Simulation summary

At the PET-OMat-S (machine-learned potential) level, the Pr-Tl compound PrTl3 (Pm-3m) (remark: not the ground state) shows a formation enthalpy of -0.3 eV per atom. In experiments on it, the formation enthalpy is -0.4745 eV/atom (AuCu3 type, 298 K, DTA).

According to DFT (PBEsol), Pd4GeSi (C2/m) (ε_biax = -2.4% in the (001) plane) has a longest Pd–neighbour distance in the first coordination sphere of 3.125 angstrom and a lattice strain perpendicular to the (001) planes of 3.200 %.

According to revPBE+D3(BJ), ZnPb3O4 (zinc lead oxide) (P4mm) (+1% uniaxial strain parallel to [100]) has a mean atomic volume of 18 Å³/atom.

According to PET-OMAD-S (machine-learned potential), MoSi2-type TaNi2 has a mean atomic volume of 13 Å³/atom. When it is measured, the volume is 13.11 Å³/atom (diffraction).

At the DFT (PBEsol) level, aluminum vanadate (AlVO4) (P63mc) shows a mean atomic volume of 21 Å³/atom.

At the PET-OMat-S (machine-learned potential) level, Hf2ZrCN2 (P-3m1) (+2% uniaxial strain parallel to [0001]) shows a mean atomic volume of 12 Å³/atom.

At the DFT (PBE) level, CuAu-ordered Ga2PAs (ε_biax = -1% in the (001) plane) shows a softest optical mode frequency at q = 0 (negative if unstable) of 84.29 cm^-1.

According to Tersoff (force field), SiGe (Ama2) (+2% uniaxial strain parallel to [010]) (remark: without LO-TO splitting) has an ω_max(Γ) of 491 cm^-1. Experiment gives Si0.5Ge0.5 (diamond-type random alloy, Fd-3m) a highest zone-centre phonon of 490 cm⁻¹ (film, 300 K, Raman scattering).

According to MACE-MPA-0 (machine-learned potential), SrAl2HfO6 (strontium aluminum hafnium oxide) (P4/mmm) has a formation enthalpy of -3.1 eV per atom.

According to r2SCAN meta-GGA, DyRuSi (Pnma) has a magnetization M of 1.7 μB/atom.

According to r2SCAN meta-GGA, AlBNAs (Pmm2) (remark: doubtful: it includes the strain energy of another functional's geometry) has a formation enthalpy of -0.3 eV per atom.

According to DFT (PBEsol), Na2ZnSe2 (sodium zinc selenide) (Ibam) has an electron effective mass of 0.18 m_0.

At the r²SCAN+rVV10 level, SrPbTi2O6 (Fm-3m) shows a ν_VRH of 0.255, a polycrystalline P-wave velocity of 7.181 km s⁻¹, a transverse sound velocity v_t of the polycrystalline aggregate of 4.119 km s⁻¹ and a θ_D from elastic constants of 594.7 K.

At the DFT (PBEsol) level, BaSrF4 (P4/nmm) (-0.5% biaxial strain in the (001) plane) shows a lattice strain perpendicular to the (001) planes of 0.416 %.

According to revPBE, Cu2OSe (R-3m) has a formation enthalpy of -0.1 eV per atom.

According to DFT (PBE), GaAl2B2N5 (R3m) (-3.6% axial strain along [0001] at fixed cross-section) has a low-frequency dielectric constant of 11.